First-principles data

BeCdZn2Te4 [R3m] / MACE-MPA-0 (machine-learned potential) / volume per atom 30 Å³ per atom
ordered Mg0.8Zn0.2Se [R-3m] / LDA / volume per atom 20 Å³ per atom
YbNi2Si2 [I4/mmm], -0.75% biaxial strain in the (100) plane / MACE-MPA-0 (machine-learned potential) / volume per atom 15 Å³ per atom
BeAgVO4 [I-4] / SevenNet-l3i5 (machine-learned potential) / volume per atom 14 Å³ per atom
Ag2Cu2Sn [I4mm] / r²SCAN / volume per atom 16 Å³ per atom
LiAgGeO3 [P212121] / optPBE-vdW / volume per atom 13 Å³ per atom
zinc-blende CdTe [F-43m], uniaxially strained by +3% along [001] / PBEsol / volume per atom 34 Å³ per atom [observed: unstrained CdTe (F-43m): volume = 34.01 Å³/atom (diffraction)]
Zr2TiCu [P4/mmm] / r²SCAN / volume per atom 19 Å³ per atom
hcp Zn, input structure: Cmcm, No. 63 / LDA / volume per atom 13 Å³ per atom [observed: volume = 15.21 Å³/atom (diffraction)]
Ti2AuC [R-3m] / SOGGA / volume per atom 13 Å³ per atom
La3Y3InGa2Ge3 [C2], +1.5% (001) biaxial strain / PET-OMat-S (machine-learned potential) / volume per atom 27 Å³ per atom
Bi7AsS12 [Pm] / PET-OMAD-S+D3(BJ) (machine-learned potential) / volume per atom 23 Å³ per atom
AlB2N3 [Imm2], at 8 GPa / BEEF-vdW / volume per atom 7 Å³ per atom
Ti7MnGe4 [C2/m], -0.8% (001) biaxial strain / PBEsol / volume per atom 15 Å³ per atom
BaSrF2 [R-3m] / r²SCAN / volume per atom 28 Å³ per atom
NaZnIrH6 [F-43m] / MACE-MPA-0 (machine-learned potential) / volume per atom 8 Å³ per atom
corundum-type V2O3 / PET-OMat-S (machine-learned potential) / volume per atom 11 Å³ per atom [observed: volume = 9.88 Å³/atom (diffraction)]
Li3Ga [Fm-3m], P = 3 GPa / r2SCAN+D3(BJ) / volume per atom 14 Å³ per atom
TaAuPtPd [I-4m2] / HISS / volume per atom 16 Å³ per atom
Si4GeSn3 [Pmm2], at 2 GPa / r²SCAN / volume per atom 25 Å³ per atom
N2H8AtCl [F-43m], P = 6 GPa / PBEsol+SOC / volume per atom 10 Å³ per atom
Rb2AuBr [R3m] / r²SCAN / volume per atom 42 Å³ per atom
MoCr7 [I4/mmm], -1% (001) biaxial strain / SCAN+rVV10 / volume per atom 12 Å³ per atom
HfTi3Si2C6 [P3m1] / r²SCAN / volume per atom 13 Å³ per atom
ZnPbP2 [I-42d] / HSE06 / volume per atom 24 Å³ per atom
MgSnAsSb [R3m] / LDA / volume per atom 30 Å³ per atom
ZrCu3S4 [I-42m] / vdW-DF3-opt2 / volume per atom 19 Å³ per atom
RaAlInTe4 [I222], uniaxially strained by -2.4% along [100] / PBEsol / volume per atom 36 Å³ per atom
Mo3Rh2Pt [P-6m2] / LDA / volume per atom 14 Å³ per atom
Cs2AgRhCl6 [P-3m1], -2% (10-10) biaxial strain / PET-OMAD-S (machine-learned potential) / volume per atom 27 Å³ per atom
AgCd [P4/mmm] / PBEsol / volume per atom 18 Å³ per atom [observed: AgCd (Pm-3m): volume = 18.46 Å³/atom (diffraction)]
ordered TaSi0.5Ge0.5 [Cmmm] / r²SCAN / volume per atom 16 Å³ per atom